Ce15B8N25 (R-3c): theory against experiment

Lattice constant a: experiment: 14.5 Å (diffraction) | calculated: B3LYP 14.53 Å; GGA-PBE 14.14 Å; r2SCAN+D4 14.18 Å; LDA 13.86 Å; HSE06 14.2 Å; PBE0 14.32 Å; r²SCAN 14.23 Å; revPBE 14.23 Å; r2SCAN+rVV10 14.13 Å; RPBE 14.28 Å; r2SCAN+D3 14.16 Å; r2SCANh 14.23 Å; HSE06+D3 14.04 Å; GGA-PBEsol 13.95 Å
Lattice constant c: experiment: 21.155 Å (diffraction) | calculated: GGA-PBE 20.89 Å; r2SCAN+D3 20.84 Å; PBE0 20.79 Å; HSEsol 20.81 Å; GGA-PBEsol 20.65 Å; HSE06 20.97 Å; LDA 20.52 Å; RPBE 21.05 Å; r2SCAN+D4 20.85 Å; r2SCAN+rVV10 20.87 Å; r²SCAN 20.91 Å; B3LYP 21.03 Å; revPBE+D3 20.68 Å; BLYP 21.22 Å
Volume: experiment: 13.38 Å³/atom (diffraction) | calculated: r2SCANh 12.73 Å³/atom; RPBE 12.9 Å³/atom; LDA 11.85 Å³/atom; GGA-PBE 12.56 Å³/atom; HSE06+D3 12.31 Å³/atom; GGA-PBEsol 12.09 Å³/atom; r²SCAN 12.73 Å³/atom; revPBE+D3 12.15 Å³/atom; B3LYP 13.35 Å³/atom; HSE06 12.72 Å³/atom; PBE0 12.82 Å³/atom; r2SCAN+D3 12.57 Å³/atom; r2SCAN+D4 12.61 Å³/atom; r2SCAN+rVV10 12.54 Å³/atom